Simulation summary

| Crystal | Space group | System | Functional | Remark | Result | measured |
|---|---|---|---|---|---|---|
| GeZr₂TiO₈ | No. 25 | - | DFT (LDA) | doubtful | hole mass (harmonic mean over directions) 1.404 m_e | - |
| BiBe₂I | No. 156 | - | r2SCAN+D4 | - | volume 27.3 Å³/atom | - |
| BN | P-6m2 | +4.5% biaxial strain in the (0001) plane | GFN1-xTB (tight binding) | - | volume 10.0 Å³/atom | unstrained BN (F-43m): volume 5.91 Å³/atom (diffraction) |
| MoWSe₄ | - | 2D sheet, +0.75% uniaxial strain along a shortest lattice vector | DFT-PBEsol | - | transverse strain in the plane -0.139 % | - |
| rock-salt CdO | - | at 4 GPa | PBE+SOC | - | density of states within about 0.2 eV of the Fermi level 0.036 states/eV per atom | - |
| TiCuRbN₂ | No. 115 | +1.6% biaxial strain in the (110) plane | DFT-PBEsol | - | energy relative to the unstrained cell 4.505 meV/atom; mean in-plane stress, positive in tension 2.800 GPa | - |
| Au₇Mo | No. 225 | - | PET-OMat-S (machine-learned potential) | - | bulk modulus 130 GPa | - |
| Ga₂InBiO₆ | No. 148 | R-3 order with 0% unlike pairs | SevenNet-l3i5 (machine-learned potential) | - | energy relative to the R3 order -23.21 meV/atom | - |